| Crystal | Symmetry | System | Functional | V/N [Å3/atom] | experiment |
|---|---|---|---|---|---|
| hexagonal HfCo6Ge6 | P6/mmm | - | PET-OMat-S (machine-learned potential) | 13.2 | - |
| monoclinic Sn3HfO8 | C2/m | - | DFT (PBE) | 12.7 | - |
| rutile NbO2 | P42/mnm | - | PET-OMAD-S (machine-learned potential) | 11.7 | NbO2 (I41/a): volume 11.71 Å³/atom (diffraction) |
| cubic TiRhPdSn | F-43m | at 15 GPa | PET-OMat-S (machine-learned potential) | 15.2 | - |
| trigonal ordered GaSe0.875S0.125 | P3m1 | at 1.5 GPa | PBE+D3(BJ) | 23.2 | - |
| monoclinic CdZn2SSe2 | Cm | uniaxially strained by -1% along [100] | DFT (PBE) | 24.0 | - |
| tetragonal ordered PbHf0.5Zr0.5O3 | P4/mmm | - | r²SCAN+rVV10 | 14.1 | - |
| orthorhombic HfWSiC | Pmmm | - | PET-OMAD-S (machine-learned potential) | 14.1 | - |
| orthorhombic FePt2Ni | Pmmm | uniaxially strained by +2.4% along [001] | EAM (force field) | 12.8 | - |
| rhombohedral ordered Sn0.25Si0.25Ge0.5 | R3m | - | PET-MAD-S 1.6 (machine-learned potential) | 25.0 | - |
| monoclinic ordered Ga1.5Al0.5O3 | Cm | -1.6% biaxial strain parallel to (100) | GFN1-xTB (tight binding) | 11.0 | - |
| MnP-type iron monoarsenide | Pnma | at 10 GPa | CHGNet 0.3.0 (machine-learned potential) | 12.5 | FeAs (Pnma) at ambient pressure: volume 13.81 Å³/atom (diffraction) |
| monoclinic PtPdNi2Si4 | Pm | uniaxially strained by +1.5% along [010] | DFT (PBE) | 13.8 | - |
| monoclinic La4O3S3 | P2/m | - | PET-MAD-S 1.6 (machine-learned potential) | 21.9 | - |
| NbWMo2Se8 | P3m1 | - | PBE+D3(BJ) | 20.1 | - |
| FeNiB2 | P21/c | - | MACE-MPA-0 (machine-learned potential) | 7.9 | - |